At the GGA-PBEsol level, Ca2ZnNSb (P21/m) (biaxially strained by +1% in the (100) plane) shows a volume of 21.6 Å³ per atom.
According to MACE-MPA-0 (machine-learned potential), Ti6MoCu (Pmmm) has a volume of 16.1 Å³ per atom.
At the r²SCAN level, Li2PbPH (Cmcm) shows a volume of 16.3 Å³ per atom.
At the r2SCAN+rVV10 level, ordered Sn0.5Ge0.5O (P4/nmm) shows a volume of 15.4 Å³ per atom.
At the GGA-PBEsol level, ordered LaCoSi0.5Ge0.5P (P21/m) (magnetic moments reversed on every other (010) plane) shows a volume of 18.6 Å³ per atom.
At the GGA-PBEsol level, Co2RuNiCu3 (Fmm2) (ordered, space group I4mm, 40% unlike pairs) shows a volume of 11.2 Å³ per atom.
According to r²SCAN, GaS (Fm-3m) has a volume of 17.7 Å³ per atom. When GaS (P63/mmc) is measured, the volume is 21.57 Å³/atom (diffraction).
According to r²SCAN, HfZr2VN4 (C2) (remark: doubtful) has a volume of 11.4 Å³ per atom.
According to r²SCAN, plutonium diselenide (PuSe2) (P4/nmm) (biaxially strained by +1.5% in the (001) plane) has a volume of 24.2 Å³ per atom.
At the GGA-PBEsol level, ordered HfAuAl1.5Ga0.5 (Fmmm) shows a volume of 16.8 Å³ per atom.
At the HSE level, Ti3Sn (Cmcm) (biaxially strained by -1.5% in the (001) plane) shows a volume of 17.2 Å³ per atom.
According to rev-vdW-DF2, α-krypton(II) fluoride (P = 1 GPa) has a volume of 17.4 Å³ per atom.
According to PET-OMat-S (machine-learned potential), Sn4Co2PdNi (Amm2) has a volume of 17.5 Å³ per atom.
At the CHGNet 0.3.0 (machine-learned potential) level, ordered PbS0.75Te0.25 (C2/m) shows a volume of 29.2 Å³ per atom.
According to GGA-PBEsol, MoIrCo5Al (Amm2) has a volume of 11.5 Å³ per atom.
At the r²SCAN level, half-Heusler TiPtGe (F-43m) shows a volume of 17.5 Å³ per atom.
According to optB88-vdW, CdGaSbTe (R3m) has a volume of 33.3 Å³ per atom.
At the HSE06+D3 level, ZrAs2O6F2 (P-3m1) (+2.4% uniaxial strain along [0001]) shows a volume of 15.8 Å³ per atom.
According to GGA-PBEsol, Sc2FeRuCo4C2 (I4/mmm) has a volume of 11.1 Å³ per atom.
According to GGA-PBEsol, CsScMnI6 (P312) (biaxially strained by +1.5% in the (0001) plane) has a volume of 45.5 Å³ per atom.
According to HSE, ordered InAl0.5Ga0.5Se3 (P1) (ε_[001] = +0.75%, uniaxial) has a volume of 27.7 Å³ per atom.
According to r²SCAN, Cu3Te2 (Cmcm) has a volume of 18.8 Å³ per atom.
At the GGA-PBEsol level, SrMnBi2 (I-4m2) (P = 1.5 GPa) shows a volume of 27.3 Å³ per atom. Experimentally, SrMnBi2 (I4/mmm) at ambient pressure has a volume of 30.32 Å³/atom (diffraction).
According to r²SCAN, NbCoSi (F-43m) has a volume of 14.6 Å³ per atom.
According to r²SCAN, Au3Ni4 (C2/m) (ISPIN = 1) has a volume of 13.5 Å³ per atom.
According to GGA-PBEsol, Fe5Ni3 (Cmmm) has a volume of 10.8 Å³ per atom.
According to HSE06+D3, InSiTe3 (P-31m) (biaxially strained by +0.5% in the (0001) plane) has a volume of 31.6 Å³ per atom.
According to optB88-vdW, AuCu2Li (I-4m2) (biaxially strained by +2.4% in the (110) plane) has a volume of 14.0 Å³ per atom.
According to r²SCAN, Ba2FePtO6 (Fm-3m) (biaxially strained by +0.8% in the (110) plane) has a volume of 13.2 Å³ per atom.
At the PET-OMat-S (machine-learned potential) level, Au8Zn2Al (C2/m) shows a volume of 17.2 Å³ per atom.
At the r2SCAN+rVV10 level, PbSnSTe (I-4m2) shows a volume of 29.3 Å³ per atom.
At the WC level, CsCl-type RhIn (Pm-3m) shows a volume of 16.4 Å³ per atom. Measurements on RhIn (Pm-3m) find a volume of 16.32 Å³/atom (diffraction).